Compound & Space group & System & Functional & Result & measured \\
\hline
Y6IrO12 & R-3 & - & Boltzmann equation in r2SCAN & coherence fraction κ_C/(κ_P + κ_C) at 300 K from r2SCAN BTE calculations 8.11 %; ⟨Γ/ω⟩ (phonon BTE, r2SCAN, 300 K) 2.05 % & - \\
half-Heusler ScPtBi & - & - & r2SCAN+rVV10 & volume per atom 22 A^3/atom & - \\
InSbTe3 & R3m & - & r2SCAN+rVV10 & density 5.86 g/cm³; E_hull (compound itself excluded from the hull) 39 meV per atom; E_coh per atom 2.83 eV/atom & - \\
TaSbO4 & Pnna & - & HSE06+D3 & calculated minimum direct energy gap 4.14 eV; density 7.65 g/cm³; E_hull (compound itself excluded from the hull) -36 meV per atom & TaSbO4 (stibiotantalite, Pna21): density 7.5 g/cm³ (single crystal, specific gravity); TaSbO4 (Pna21): band gap 3.7 eV (powder, diffuse reflectance) \\
Ca2FeCrO5 & Pnma & (100) surface & r2SCAN+U & work function φ 4.6 eV & - \\
Cu2MgSiSe3S & Cm & - & r2SCAN+rVV10 & formation enthalpy -0.7 eV/atom & - \\
rock-salt calcium monotelluride & Fm-3m & - & PBE0 & formation enthalpy -1.9 eV/atom & formation enthalpy -263.6 kJ/mol (B1, 298.15 K) \\
Li2ThCl6 & P-31m & - & HSE & calculated minimum direct energy gap 6.29 eV & - \\
Ba2Mn2Sb2O & P63/mmc & - & r2SCAN+rVV10 & density 5.64 g/cm³; E_hull (compound itself excluded from the hull) -37 meV per atom; E_coh per atom 4.23 eV/atom & - \\
Ag2InAlSe4 & I-4 & - & r2SCAN+rVV10 & lattice contribution to the thermal conductivity along a at 300 K (Boltzmann transport, r2SCAN functional) 0.54 W/(m K); κ_L along b at 300 K (r2SCAN, phonon BTE) 0.54 W/(m K); κ_ph ∥ c (300 K, BTE, r2SCAN) 0.44 W/(m K); κ-weighted median phonon MFP (r2SCAN, BTE, 300 K) 3.9 nm; mean κ_lat at 300 K with no phonon–isotope scattering (r2SCAN phonon BTE) 0.51 W/(m K); four-phonon scattering fraction for heat-carrying modes at 300 K from the Boltzmann transport equation with r2SCAN 38.1 % & - \\
Hf3Si & Cmcm & (023) facet & r²SCAN & surface energy 2.1 J/m^2 & - \\
Mn6CoRu & Cmmm & (110) facet & r²SCAN & surface energy 2.3 J/m^2 & - \\
KNbOI4 & C2 & - & HSE & calculated minimum direct energy gap 1.74 eV; density 4.14 g/cm³; E_hull (compound itself excluded from the hull) 16 meV per atom & - \\
Nb2Co3Ga & P63/mmc & (11-23) facet & r²SCAN & surface energy 2.6 J/m^2 & - \\
YGaTeO6 & P-31c & - & Boltzmann equation in r2SCAN & coherence fraction κ_C/(κ_P + κ_C) at 300 K from r2SCAN BTE calculations 3.72 %; κ_L,max/κ_L,min at 300 K (r2SCAN, BTE) 1.27; lowest directional κ_L at 300 K (r2SCAN, phonon BTE) 9.16 W/(m K); ⟨Γ/ω⟩ (phonon BTE, r2SCAN, 300 K) 1.24 %; mean phonon thermal conductivity at 300 K calculated with the r2SCAN functional 10.8 W/(m K) & - \\
Mn2GeO6 & P-31m & - & r²SCAN & magnetic moment per atom 0.0 μB/atom & - \\